DFT results

Cu_{Al}× in Al3CuHf2 (space group R-3m, no. 166) (24-atom cell, from the pure elements) was studied in GGA-PBE, where its ΔEf equals 0.63 eV.

The (11-20) surface of KInS2 (space group R-3m) (5.9 Å film) was studied in GGA-PBE, where its IP equals 4.57 eV.

Ga_{Si} in silicon carbide (space group R-3m, no. 166) (1 in 14) was studied in r²SCAN+D3(BJ) (remark: doubtful: it includes the strain energy of another functional's geometry), where its substitution energy E_sub equals 1.52 eV.

the corundum-type indium oxide (0001) surface (space group R-3c, no. 167) (4.8 Å film) was studied in HSE06@PBE, where its computed Eg equals 2.66 eV. Experiment gives bulk In2O3 (corundum (α), R-3c) an optical gap of 3.7 eV.

the Ag2In (11-20) surface (space group R3m, no. 160) (7.6 Å film) was studied in r2SCAN meta-GGA (remark: doubtful), where its DOS near EF (about ±0.2 eV) equals 0.275 states/eV per atom.

CdMg3S6Zn2 (space group C2, no. 5) was studied in GGA-PBEsol, where its ρ equals 3.239 g/cc, its average nearest-neighbor distance equals 2.395 Å, its lattice parameter a equals 5.558 Å, its b lattice parameter equals 16.87 Å, its cell length c equals 5.558 Å and its β (conventional cell) equals 90.02 degrees.

The (010) surface of TiO2 (space group Pnma) (7.5 Å film) was studied in HSE03, where its IP equals 8.61 eV. As measured, TiO2 (phase not stated) has an ionisation energy of 7.3 eV.

Within GGA-PBE, normal spinel magnesium orthostannate is found to have a ρ of 4.712 g/cc, an average nearest-neighbor distance of 2.024 Å, a lattice parameter a of 8.672 Å and an average distance between Mg and its 6 nearest neighbours of 2.104 Å. When it is measured, the density is 4.74 g/cm³ and a = 8.638 Å (spinel, slowly cooled).

Within WC, BrCaCl2Cs (space group P4/mmm, no. 123) (remark: doubtful: it includes the strain energy of another functional's geometry) is found to have an excess enthalpy over a mechanical mixture of Pm-3m CsCaBr3 and Pm-3m CsCaCl3 of 2.509 meV/atom.

Within GGA-PBEsol, the (001) surface of rutile HfO2 (space group P42/mnm) (4.8 Å film) is found to have a conduction band minimum below the vacuum level of 2.15 eV. When HfO2 (phase not stated) is measured, the electron affinity is 2.5 eV.

Within r2SCAN meta-GGA, In_{Sn} in Cu3Sn (space group P63/mmc, no. 194) (1 in 6) is found to have a substitution energy E_sub of -0.12 eV.

ordered Al0.5In0.5As0.25Sb0.75 (space group Cmm2, no. 35) was studied in GGA-PBEsol, where its ρ equals 5.002 g/cc, its average nearest-neighbor distance equals 2.613 Å, its lattice parameter a equals 8.775 Å, its b lattice parameter equals 8.807 Å, its cell length c equals 6.218 Å and its average distance between In and its 4 nearest neighbours equals 2.759 Å.

fcc cobalt was studied in DFT-LDA, where its net magnetization equals 1.57 μB/atom. Experiment gives it a saturation moment per atom of 1.7 μB (close-packed cubic).

Within MACE-MPA-0 (machine-learned potential), IrPtSi2 (space group P21/m, no. 11) is found to have a K0 of 208 GPa.

Ta_{Al}× in aluminum tantalate (space group I41md, no. 109) (36-atom cell) was studied in GGA-PBE, where its average outward displacement of the defect's nearest neighbors equals 0.080 Å and its largest displacement of a host atom equals 0.170 Å.

Within MACE-MPA-0 (machine-learned potential), V_{Pb}× in lead telluride (space group I4/mmm, no. 139) (under +1% of biaxial strain in the (001) plane, 32-atom cell, Pb-rich) is found to have a ΔEf of 1.57 eV.

Within PET-OMat-S (machine-learned potential), Si_{Ge} in Al2Ge2La (space group P-3m1, no. 164) (1 in 12) is found to have a substitution energy E_sub of 0.15 eV.

Within PET-OMat-S (machine-learned potential), the O4TiV (100) surface (space group Cmmm, no. 65) (12.9 Å film) is found to have a surface energy γ of 0.28 J m⁻².

Within PBE+D3(BJ), a neutral Se vacancy (next to 3 Sn) in HfSn2S4Se2 (space group P3m1) (36-atom cell, from the pure elements) is found to have a ΔEf of 1.40 eV.

Mn_{Cu} (site 1 of 2) in ordered CuIn0.5Ga0.5S2 (space group I-4, no. 82) (1 in 8) was studied in GGA-PBE (remark: doubtful: the moment doesn't fit the electron count, so bands are partly filled on this k-mesh), where its total magnetic moment per cell equals 4.232 Bohr magnetons and its maximum local spin moment equals 3.771 Bohr magnetons.

Within DFT-LDA, Cd3SeS2 (space group Imm2) is found to have an average volume per atom of 25.4 Å^3/atom.

the face-centered cubic platinum (001) surface (9.8 Å film) was studied in RPBE, where its DOS near EF (about ±0.2 eV) equals 1.743 states/eV per atom.

Within GGA-PBE, Ga5P4As (space group Cm) is found to have a lattice parameter a of 6.800 Å, a b lattice parameter of 3.930 Å, a cell length c of 16.19 Å, a ρ of 4.242 g/cc, an average nearest-neighbor distance of 2.392 Å and an average distance between As and its 4 nearest neighbours of 2.446 Å.

Hf3S5Se3W (space group Pm, no. 6) was studied in optB88-vdW, where its average volume per atom equals 22.1 Å^3/atom.

Ba2O6SnTi (space group P4mm, no. 99) was studied in GGA-PBE, where its lattice parameter a equals 5.782 Å and its cell length c equals 4.215 Å.

A sheet of alpha-germanium selenide (2 layers) was studied in HSE06@PBE, where its conduction band minimum below the vacuum level equals 3.30 eV. Measurements on GeSe (Pnma) find an electron affinity of 4.27 eV (ionisation energy less the band gap).

Ni2GeSi (space group Pmn21) was studied in GGA-PBE, where its computed Eg equals 0.00 eV.

Within PET-OMat-S (machine-learned potential), the (110) surface of NiAg2Al3 (space group P4/mmm) (4.2 Å film) is found to have a surface energy γ of 1.01 J m⁻².

Within DFT-LDA, the (010) surface of InGa4P5 (space group Cm) (7.8 Å film) is found to have an IP of 5.54 eV.

Within HSE06+D3(BJ), the ClFLi2 (110) surface (space group P4/mmm, no. 123) (16.5 Å film) is found to have an IP of 8.58 eV.

V_{Y}× in AgCs2F6Y (space group Fm-3m, no. 225) (40-atom cell) was studied in PW91 (remark: doubtful: the moment doesn't fit the electron count, so bands are partly filled on this k-mesh), where its computed maximum gap around the Fermi energy equals 3.766 eV and its computed energy gap between occupied and unoccupied states equals 0.000 eV.

Within PBEsol+D3(BJ), the ordered Ge0.5Si0.5O2 (110) surface (space group I41md, no. 109) (8.6 Å film) is found to have a computed Eg of 2.87 eV.